Calculated properties

NaScHf2O6 (I-42m), at a pressure of 16 GPa
functional: CHGNet 0.3.0 (machine-learned potential)
cell volume per atom: 11.6 Å³/atom

Hf2MnCo (I4/mmm)
functional: SevenNet-l3i5 (machine-learned potential)
cell volume per atom: 15.6 Å³/atom

NbWMo2S8 (Pmm2), under uniaxial strain of -1% in the [010] direction
functional: rev-vdW-DF2
mean density of states in a window of roughly ±0.4 eV centred on EF: 0.242 states/eV per atom
total energy per atom referenced to zero strain: 0.505 meV atom⁻¹
σ (uniaxial, tension positive): -0.641 GPa

Zn3S2Se (P3m1)
functional: PET-OMat-S (machine-learned potential)
B0: 64 GPa

cubic perovskite PbSnO3 (Pm-3m), at 6 GPa
functional: HSE06@PBE
calculated VBM–CBM gap: 3.45 eV
measured: PbSnO3 (Fd-3m) at ambient pressure: band gap = 2.8 eV (powder, UV-vis diffuse reflectance)

RuIr (P4/mmm), +2.25% shear deformation between [001] and [110]
functional: revPBE
mean density of states in a window of roughly ±0.2 eV centred on EF: 0.960 states/eV per atom
avg. Fermi velocity vF: 6.567 10⁵ m/s
total energy per atom referenced to zero strain: 5.881 meV atom⁻¹
shear component of the stress tensor: 5.885 GPa

rock-salt scandium mononitride, at a pressure of 5 GPa
functional: LDA
mean density of states in a window of roughly ±0.2 eV centred on EF: 0.036 states/eV per atom

TaN (P63/mmc)
functional: PET-OMAD-S (machine-learned potential)
lowest q = 0 optical phonon frequency ν_opt (minus sign if imaginary): 134.4 cm-1

SnGeSi4O12 (C2)
functional: rigid-ion Morse (force field)
cell volume per atom: 14.1 Å³/atom

ordered InGa0.5Al0.5S3 (R3)
functional: HSE06@PBE
calculated VBM–CBM gap: 1.61 eV

ordered GaP0.6As0.4 (R3m), -2.25% (0001) biaxial strain
functional: GW (G0W0@PBE)
calculated VBM–CBM gap: 1.54 eV
measured: unstrained GaP0.6As0.4 (alloy, F-43m): band gap = 2.1 eV (300 K)

MoMnP2 (P-3m1)
functional: SCAN
remark: doubtful: it includes the strain energy of another functional's geometry
E_form: -0.55 eV per atom